1. BaCaTi2O6 (P4/mmm), at 4 GPa: MACE-MPA-0 (machine-learned potential) volume 12.2 Å³ per atom
2. TlGaPAs (Pmm2), +1% uniaxial strain along [001]: PET-MAD-S 1.6 (machine-learned potential) volume 25.2 Å³ per atom
3. tetramanganese nitride (P$\bar{4}$3m): DFT-LDA volume 9.9 Å³ per atom; vs expt.: Mn4N (Pm-3m): volume 11.57 Å³/atom (diffraction)
4. Sn$_{4}$PbGeS$_{6}$ (C2/m): DFT-LDA volume 22.7 Å³ per atom